First-principles data

AgCu₃O₂ [No. 166], temperature: 900, bands: hse06, carriers: holes, doping: 19 by phonons at Γ and the response to a field (r2SCAN+U) -> zero-frequency dielectric constant ε(0) given to AMSET 8.4, ħω_po 24 meV
ZnGa2SnN4 [Pc], temperature: 300 by Boltzmann equation in r2SCAN -> average lattice thermal conductivity at room temperature (r2SCAN) 62.6 W m-1 K-1, κ_lat along the lowest-conductivity axis (T = 300 K, BTE, r²SCAN) 60.50 W m-1 K-1, lattice thermal conductivity anisotropy ratio κ_max/κ_min at room temperature (BTE, r2SCAN) 1.10, r2SCAN Boltzmann-equation mean phonon linewidth relative to frequency at room temperature 0.36 %, wave-like tunneling fraction of the lattice thermal conductivity at room temperature from the Boltzmann transport equation with r2SCAN 0.21 %
RbNaMgSb [No. 129] by r2SCAN, for the best-conducting or the mean polarisation -> ħω at interband Im ε = 1 (best-conducting or mean polarization) 1.71 eV, energy of the lowest-lying plasmon mode for the most conducting or the mean polarization 1.12 eV
Pt₅HgZn₄ [No. 83] by r2SCAN -> mean atomic volume 14.9 Å^3/atom
CuPN₂ [No. 122] by HSE06 -> mean atomic volume 9.6 Å^3/atom
antifluorite K₂O by r2SCAN -> density 2.43 g/cm³, ΔE vs. competing phases -194 meV atom⁻¹, atomisation energy per atom 2.68 eV/atom [measured: density 2.3 g/cm³ (298 K), cohesive energy 2.73 eV per atom (atomization enthalpy at 298 K, from measured heats, thermochemical cycle)]
delafossite CuAlO₂ [No. 166], temperature: 300, grain: 20 by PBEsol -> maximum directional κ_lat at room temperature from the phonon BTE with PBEsol force constants 69.85 W m-1 K-1, average κ_L at room temperature without isotope scattering (PBEsol, phonon BTE) 60.14 W m-1 K-1, four-phonon scattering fraction for heat-carrying phonons at room temperature (BTE, PBEsol) 9.8 %, mean free path at which the normalised cumulative κ_ph reaches 0.5 at room temperature in PBEsol BTE calculations 76.4 nm, PBEsol lattice thermal conductivity κ_a at room temperature from the Peierls–Boltzmann equation 53.96 W m-1 K-1, κ_ph,b (300 K, PBEsol BTE) 53.96 W m-1 K-1 [measured: thermal conductivity 3.5 W/(m K) (delafossite, 298 K)]
Sb2As4Te3 [P-3m1] by r2SCAN+D4 -> density 6.43 g/cm³, ΔE vs. competing phases 110 meV atom⁻¹, DOS(E_F) 0.05 per eV per atom
BeCl₂ [No. 122] by r2SCAN+rVV10 -> B_0 22 GPa
Rb3KAu3Br [R-3m] by r2SCAN -> mean atomic volume 34.1 Å^3/atom
SiC3 [P42/nmc] by r2SCAN -> net magnetization 0.00 μ_B/atom
Ta₃C₂N [No. 166] by r2SCAN -> net magnetization 0.00 μ_B/atom
CsW₂(NO₂)F₁₄(012̄) [No. 2] by r2SCAN+rVV10 -> surface energy per unit area 0.15 J m⁻²
MgBeSe₂(103) [No. 122] by r2SCAN -> surface energy per unit area 0.66 J m⁻²
Lu₂HfO₅ [No. 36] by PBE0 -> calculated VBM–CBM gap 6.65 eV
MgHfCo₄ [No. 216] by r2SCAN -> ΔE_f -0.17 eV/atom
orthoferrite SmFeO₃ by r2SCAN+U -> mean atomic volume 11.7 Å^3/atom [measured: volume 11.64 Å³/atom (296 K, diffraction)]
(PH₄)Cl·3HF [No. 146] by r2SCAN+rVV10 -> density 1.47 g/cm³, ΔE vs. competing phases 66 meV atom⁻¹, atomisation energy per atom 2.92 eV/atom
Cu₆AlSi(001) [No. 25] by r2SCAN -> surface energy per unit area 1.32 J m⁻²
ZrTi₃Ta₁₆N₂₄ [No. 149] by r2SCAN, with independent particles -> Im(ñ) of the film at 248 nm 1.63, optical constant n of the film at a wavelength of 248 nm 2.77
CaY₂S₃ [No. 164] by r2SCAN -> lowest of the three principal plasma energies 1.78 eV, E_p,mid/E_p,max of the three principal plasma energies 1, fraction of incident solar radiation absorbed by a flat surface 39 %, T_vis (daylight, 10 nm thick film) 74 %, quasi-static Q_LSPR (−ε_1/ε_2) at 633 nm 1.50, reflectance at 633 nm 72 %
Os₃H [No. 167] by r2SCAN -> net magnetization 0.00 μ_B/atom
Ba₃Y₄O₉ [No. 167] by r2SCAN -> mean atomic volume 17.0 Å^3/atom
MgZn₃O₄ [No. 31] by r2SCAN -> splitting between the lowest and next conduction bands at the conduction band minimum 4.41 eV, closest approach in energy of the top valence band to the next lower band around the VBM 0.00 eV, smallest principal effective mass of holes 2.19 m_e, hole effective mass in the heaviest direction 3.28 m_e, energy separation between the VBM and the opposite-spin valence band edge 0.00 eV, energy separation to the next band at the valence band maximum 0.01 eV
SrSc₃Te₆ [No. 12] by PBEsol -> density 4.98 g/cm³, ΔE vs. competing phases 41 meV atom⁻¹, DOS(E_F) 0.20 per eV per atom
Sc2CuSi3 [P-6m2] by r2SCAN -> mean atomic volume 16.4 Å^3/atom
Na₃Cu₃SeS₂ [No. 63] by r2SCAN+rVV10 with independent particles and HSE06's gap, at long wavelengths -> static birefringence Δn (IPA) 0.476, static refractive index in the independent-particle approximation 2.46
Rb₂Li₂HgCdS₄ [No. 115] by r2SCAN -> B_0 27 GPa
Zr₄MoGe₃ [No. 162] by r2SCAN -> density 7.51 g/cm³, ΔE vs. competing phases 13 meV atom⁻¹, atomisation energy per atom 5.79 eV/atom, DOS(E_F) 0.48 per eV per atom
Pb₅SnTe₆ [No. 164] by vdW-DF-cx -> net magnetization 0.00 μ_B/atom
MgNiPt₂O₆ [No. 146] by r2SCAN+U -> calculated lowest direct bandgap 1.42 eV
Hf₄GeSe₉(0001) [No. 166] by r2SCAN+rVV10 -> surface energy per unit area 0.16 J m⁻²